DFT results

Ca3RhC4 (C2/m) / DFT (PBEsol) (remark: without LO-TO splitting) / highest optical phonon frequency at Γ 1683 1/cm
Zn₂CdHgS₃Se (Pm), biaxially strained by +2.4% in the (001) plane / r2SCAN meta-GGA (remark: without LO-TO splitting) / highest optical phonon frequency at Γ 301 1/cm
sulphuryl chloride (SO₂Cl₂) (Fdd2), P = 6 GPa / vdW-DF-cx (remark: without LO-TO splitting) / highest optical phonon frequency at Γ 1332 1/cm
Cd2SnSiBi4 (I-42m) / DFT-LDA (remark: without LO-TO splitting) / highest optical phonon frequency at Γ 301 1/cm
Y2AgSi (Amm2) / DFT (PBEsol) (remark: without LO-TO splitting) / highest optical phonon frequency at Γ 270 1/cm
LaPdNiZn (R3m) / SevenNet-l3i5 (machine-learned potential) (remark: without LO-TO splitting) / highest optical phonon frequency at Γ 222 1/cm
wurtzite cadmium selenide, biaxially strained by -0.8% in the (11-20) plane / DFT (PBEsol) (remark: without LO-TO splitting) / highest optical phonon frequency at Γ 188 1/cm
Ca₃PdAg₂ (P4/mmm) / DFT (PBEsol) (remark: without LO-TO splitting) / highest optical phonon frequency at Γ 221 1/cm
Cs₂GeCl₅I (I4mm) / N12 (remark: without LO-TO splitting) / highest optical phonon frequency at Γ 294 1/cm
cubic MnZrF6 (Fm-3m), +1% biaxial strain in the (001) plane / PBE0 (remark: without LO-TO splitting) / highest optical phonon frequency at Γ 632 1/cm
Sr₂LaTaSe₆ (R-3) / r2SCAN meta-GGA (remark: without LO-TO splitting) / highest optical phonon frequency at Γ 241 1/cm
YBaCuFeO₅ (P4mm), +1% axial strain in the [001] direction / DFT (PBEsol) (remark: not the ground state; without LO-TO splitting) / highest optical phonon frequency at Γ 592 1/cm [experiment: unstrained YBaCuFeO5 (alloy, P4/mmm): highest zone-centre phonon 675 cm⁻¹ (300 K, Raman)]